{"compound": "tetragonal CaPt₃Si", "space_group": "I4mm, no. 107", "method": "r2SCAN", "calculated band gap [eV]": 0.0}
{"compound": "cubic LaO (lanthanum monoxide)", "space_group": "I4̄3m, no. 217", "system": "(001) facet, slab thickness = 11.1 Å", "method": "HSEsol", "calculated band gap [eV]": 0.0, "lab value": "bulk LaO (NaCl type, Fm-3m): band gap = 0 eV (metallic, no gap)"}
{"compound": "tetragonal SrCu₂O₂", "space_group": "I4₁/amd, no. 141", "method": "B3LYP", "calculated band gap [eV]": 3.8, "lab value": "band gap = 3.3 eV (298 K)"}
{"compound": "Nb8Mo", "system": "(110) film, about 14 Å thick, with Ti for the outermost Nb", "method": "PBEsol", "calculated band gap [eV]": 0.0}
{"compound": "orthorhombic GeS (germanium monosulfide)", "space_group": "Cmcm, no. 63", "method": "vdW-DF3-opt2", "calculated band gap [eV]": 0.0, "lab value": "GeS (B16, Pnma): band gap = 1.77 eV"}
{"compound": "rhombohedral KAcSeTe(112̄0) slab", "space_group": "R3m, no. 160", "system": "slab thickness = 4.6 Å", "method": "HSE12", "calculated band gap [eV]": 3.4}
{"compound": "monoclinic NiSe₆F₂", "space_group": "C2/m, no. 12", "method": "N12-SX", "calculated band gap [eV]": 1.9}
{"compound": "triclinic Au₅BiS₄(100) slab", "space_group": "P1̄, no. 2", "system": "slab thickness = 12.1 Å", "method": "PBEsol", "calculated band gap [eV]": 0.5}
{"compound": "monoclinic Pd₂TeSe₂S(100) slab", "space_group": "P2₁, no. 4", "system": "slab thickness = 6.1 Å", "method": "HSE06", "calculated band gap [eV]": 1.5}
{"compound": "monoclinic In₄AlP₂Sb₃(100) slab", "space_group": "C2, no. 5", "system": "slab thickness = 4.9 Å", "method": "HSE12s+SOC", "remark": "doubtful: the gap is so narrow that the bands may be crossed or inverted", "calculated band gap [eV]": 0.1}
{"compound": "tetragonal NaCd₂InS₄(100) slab", "space_group": "I4̄2m, no. 121", "system": "slab thickness = 9.0 Å", "method": "HSE06", "calculated band gap [eV]": 2.4}
{"compound": "monoclinic MgSc₂In", "space_group": "C2/m, no. 12", "method": "BEEF-vdW", "calculated band gap [eV]": 0.0}
{"compound": "orthorhombic Y₃AgPd₂Si₂Ge", "space_group": "Amm2, no. 38", "method": "PBEsol", "calculated band gap [eV]": 0.0}
{"compound": "rhombohedral In₂O₃ (indium oxide)", "space_group": "R3̄, no. 148", "system": "(112̄0) facet, slab thickness = 8.3 Å", "method": "HSE06", "calculated band gap [eV]": 2.4, "lab value": "bulk In2O3 (cubic bixbyite, Ia-3): band gap = 2.7 eV (single crystal, photoemission)"}
{"compound": "cubic Fr₂RbLuF₆(110) slab", "space_group": "Fm3̄m, no. 225", "system": "slab thickness = 10.2 Å", "method": "HSE06", "calculated band gap [eV]": 6.8}
{"compound": "monoclinic AcHO₂", "space_group": "P2₁/m, no. 11", "method": "HSE06", "calculated band gap [eV]": 4.7}